Computed values

## monoclinic Cu2GeS3, -1% biaxial strain in the (100) plane
r2SCAN results
directional harmonic mean hole mass ⟨1/mh*⟩⁻¹: 0.325 m_e
elastic strain energy: 2.125 meV/atom
⟨σ∥⟩ (tension positive): -1.697 GPa

## Au3Cu3Ga2 [Pmmm]
PBEsol results
remark: without LO-TO splitting
maximum zone-center phonon frequency (no LO-TO splitting): 184 cm^-1

## C8H9BrN2O3 [P-1]
r²SCAN+D4 results
remark: doubtful
average electron effective mass: 3.95 m_e

## Fe2Pt2Ni3 [Cmmm], +1% uniaxial strain along [100], other dimensions held
PBEsol results
mean density of states in a window of roughly ±0.2 eV centred on EF: 1.133 states/eV per atom
spin polarization near the Fermi level: -55.40 %
maximum local spin moment: 2.645 Bohr magnetons
elastic strain energy: 0.880 meV/atom
σ (uniaxial, tension positive): 3.330 GPa

## Fe2Pt3Ni2 [Cm], -2% biaxial strain in the (010) plane
PBEsol+DMFT results
maximum PM-phase persistent d-shell moment: 2.565 Bohr magnetons
max. d-shell μ_inst: 2.786 Bohr magnetons

## Sc2CoAl [P4/mmm]
PBEsol+DMFT results
calculated bandgap energy: 0.00 eV

## Pt2Al [Pnma], +2.4% biaxial strain in the (010) plane
r2SCAN results
lattice parameter a: 5.544 angstrom
unit cell dimension b: 3.968 angstrom
cell length c: 8.132 angstrom
D_calc: 15.49 g/cc
average nearest-neighbor distance: 2.554 angstrom
shortest Al–X distance (X in the first shell): 2.544 angstrom

## Al4BN4As [R3m]
HSE06 results
calculated bandgap energy: 0.00 eV

## cubic pyrochlore Ca2Ta2O7
PBEsol results
average electron effective mass: 0.69 m_e

## CuPN2 [I-42d], -2.4% uniaxial strain along [001]
DD-PBE0 results
calculated bandgap energy: 3.17 eV

## LuScTe2 [P-3m1]
PET-OMat-S (machine-learned potential) results
C44: 52.40 GPa
Poisson's ratio (Voigt–Reuss–Hill average): 0.329
polycrystalline longitudinal sound velocity: 3.601 km/s
aggregate shear-wave velocity VS: 1.819 km/s
elastic Debye temperature θD: 203.4 K

## V4O5 [I4/m], on the lattice of Ti4O5
PBEsol+DMFT results
maximum PM-phase persistent d-shell moment: 2.122 Bohr magnetons
max. d-shell μ_inst: 2.421 Bohr magnetons

## NiSi [Pmmn], +3.6% shear strain between [100] and [001]
PET-OMat-S (machine-learned potential) results
elastic strain energy: 6.042 meV/atom
shear stress σs: 4.491 GPa

## Cs2Rb2AgAuP2 [C2], +2.4% shear strain between [010] and [100]
HSE06 results
average nearest-neighbor distance: 3.001 angstrom
shortest P–X distance (X in the first shell): 2.405 angstrom
longest P bond length in the first coordination shell: 2.452 angstrom

## C8H4N2 [P21/c]
HSE06+D3 results
lattice parameter a: 3.918 angstrom
unit cell dimension b: 6.960 angstrom
cell length c: 11.88 angstrom
D_calc: 1.332 g/cc
average nearest-neighbor distance: 1.147 angstrom
lattice angle β of the conventional cell: 99.40 degrees
experiment: a = 3.868, b = 7.08, c = 12.127 Å (single crystal, 293 K, single-crystal diffraction, on the paper's own axes)

## PbTe [P6_3/mmc]
PBEsol results
average electron effective mass: 0.15 m_e
experiment: PbTe (halite, Fm-3m): electron mass = 0.21 m_e (density-of-states)